Se<sub>10</sub>Ti<sub>5</sub>V [P-1] was studied in r²SCAN, where its net moment equals 0.0 μB per atom. Within r²SCAN, AuBiGd<sub>2</sub>O<sub>6</sub> [P-1] is found to have a net moment of 0.0 μB per atom. Within r²SCAN, As<sub>4</sub>Fe<sub>3</sub>V [Pm] is found to have a net moment of 0.4 μB per atom. Within r²SCAN, InNSc<sub>2</sub> [Cmcm] is found to have a net moment of 0.1 μB per atom. Within r²SCAN, Co<sub>3</sub>Gd<sub>2</sub>Ge<sub>5</sub> [C2/c] is found to have a net moment of 0.0 μB per atom. Co5Al [Cmmm] was studied in r²SCAN, where its net moment equals 1.5 μB per atom. Co<sub>15</sub>Cr<sub>2</sub>Sc<sub>2</sub> [R-3m] was studied in r²SCAN, where its net moment equals 1.3 μB per atom. Within r²SCAN, YHf2Co2 [I4/mmm] is found to have a net moment of 0.0 μB per atom. Rh2NiGe [Fmmm] was studied in r²SCAN, where its net moment equals 0.3 μB per atom. Measurements on Rh2NiGe (Fm-3m) find a saturation moment per atom of 0.1425 μB (4.2 K, magnetization). Cs3TiF8 [Cmcm] was studied in r²SCAN, where its net moment equals 0.1 μB per atom. Ag5Mn3Cl16 [Cm] was studied in r²SCAN+U+rVV10, where its net moment equals 0.4 μB per atom. Within r²SCAN, O<sub>10</sub>P<sub>2</sub>Tl<sub>2</sub>U [P-1] is found to have a net moment of 0.0 μB per atom. As<sub>4</sub>Cu<sub>3</sub>MnSr<sub>2</sub> [P-4m2] was studied in r²SCAN, where its net moment equals 0.0 μB per atom. CuF<sub>6</sub>NiRh [P4<sub>2</sub>nm] was studied in r²SCAN+U, where its net moment equals 0.2 μB per atom. Within r²SCAN, CuMgF6 [R-3] is found to have a net moment of 0.0 μB per atom. Within r²SCAN+U, Co2As2O7 [Cm] is found to have a net moment of 0.0 μB per atom. Cl<sub>6</sub>KNpV [P-31c] was studied in r²SCAN+U, where its net moment equals 0.8 μB per atom. Within r²SCAN, CoRh<sub>2</sub>Sn [I4/mmm] is found to have a net moment of 0.7 μB per atom. In experiments on it, the saturation moment per atom is 0.61 μB. CsPo<sub>2</sub>Ti [C2/c] was studied in r²SCAN+rVV10, where its net moment equals 0.0 μB per atom. Ba<sub>2</sub>Cu<sub>2</sub>F<sub>11</sub>Fe [P3<sub>2</sub>] was studied in r²SCAN+U, where its net moment equals 0.0 μB per atom. Rb4LaNp3O12 [C2/m] was studied in r²SCAN+U, where its net moment equals 0.0 μB per atom. AgNa<sub>2</sub>O<sub>4</sub>Rh [P2/m] was studied in r²SCAN, where its net moment equals 0.0 μB per atom. Within r²SCAN+U, RbCu2(SO4)2(OH)·H2O [Cm] is found to have a net moment of 0.0 μB per atom. Within r²SCAN+U, CuMg31O32 [P4/mmm] is found to have a net moment of 0.0 μB per atom. AsCrO<sub>5</sub>Sr [C2/c] was studied in r²SCAN+U, where its net moment equals 0.0 μB per atom. Within r²SCAN+rVV10, KTlCuBr4 [P21/m] is found to have a net moment of 0.0 μB per atom. Within r²SCAN, Co<sub>2</sub>GaSr [P6<sub>3</sub>/mmc] is found to have a net moment of 0.0 μB per atom. Rb2CeThS4 [P2/m] was studied in r²SCAN+rVV10, where its net moment equals 0.0 μB per atom. Within r²SCAN, Cu<sub>3</sub>F<sub>12</sub>K<sub>4</sub>Pd [Im-3m] is found to have a net moment of 0.1 μB per atom. Within r²SCAN+U, VF<sub>3</sub> (vanadium(III) fluoride) [I4<sub>1</sub>/a] is found to have a net moment of 0.5 μB per atom. Within r²SCAN, AmCsO<sub>8</sub>W<sub>2</sub> [C2/c] is found to have a net moment of 0.5 μB per atom. Within r²SCAN+rVV10, CsEuS<sub>3</sub>Zn [Cmcm] is found to have a net moment of 1.0 μB per atom.